First-principles data

Rb3AuBr6 (space group Immm) by r2SCAN+rVV10 -> V/N 34.7 Å³/atom
SrCaMg2 (space group Fm-3m) by r2SCAN -> V/N 34.1 Å³/atom
TlAgPbCl4 (space group P21/m) by r2SCAN+rVV10 -> V/N 27.1 Å³/atom
La4ZrN4 (space group R-3m) by r2SCAN+rVV10 -> V/N 18.8 Å³/atom
Mg3Rh4Ga (space group R-3m) by r2SCAN -> V/N 14.3 Å³/atom
lanthanum nickel manganite (space group C2/m) by r2SCAN+U -> V/N 11.6 Å³/atom
Ti4Ni3Pt2 (space group C2/m) by r2SCAN -> V/N 13.9 Å³/atom
Ag3(AsF6)I2 (space group C2/m) by r2SCAN+rVV10 -> V/N 19.2 Å³/atom
MgZnGa (space group Amm2) by r2SCAN -> V/N 17.4 Å³/atom
AgCuAlF6 (space group C2/c) by r2SCAN+U -> V/N 13.1 Å³/atom
MoCrAs2 (space group Imm2) by r2SCAN -> V/N 15.8 Å³/atom
Cs3AcBi2O6 (space group P-3m1) by r2SCAN+rVV10 -> V/N 24.2 Å³/atom
Sm2Ir3Ge5 (space group Ibam) by r2SCAN -> V/N 18.2 Å³/atom
K2Zn2BiAs (space group P-6m2) by r2SCAN+rVV10 -> V/N 29.2 Å³/atom
Sr2ScSb2 (space group Ibam) by r2SCAN+rVV10 -> V/N 34.7 Å³/atom
Ti4In2ON (space group P-3m1) by r2SCAN -> V/N 14.3 Å³/atom
KLiHgBr4 (space group P21/m) by r2SCAN+rVV10 -> V/N 29.4 Å³/atom
SrCaCdP2 (space group Cmc21) by r2SCAN+rVV10 -> V/N 24.6 Å³/atom
Mg2Hg2RuO6 (space group C2/m) by r2SCAN -> V/N 13.6 Å³/atom
KAmHP3O10 (space group P-1) by r2SCAN -> V/N 13.5 Å³/atom
Sc6Mg2Al (space group P-3m1) by r2SCAN -> V/N 22.8 Å³/atom
ScRh2Pt (space group P4/mmm) by r2SCAN -> V/N 15.1 Å³/atom
Mg2Ni2Sn (space group C2/c) by r2SCAN -> V/N 16.6 Å³/atom
K3LaTe2O9 (space group P63/mmc) by r2SCAN -> V/N 16.1 Å³/atom; vs lab value: volume 15.92 Å³/atom (153 K, diffraction)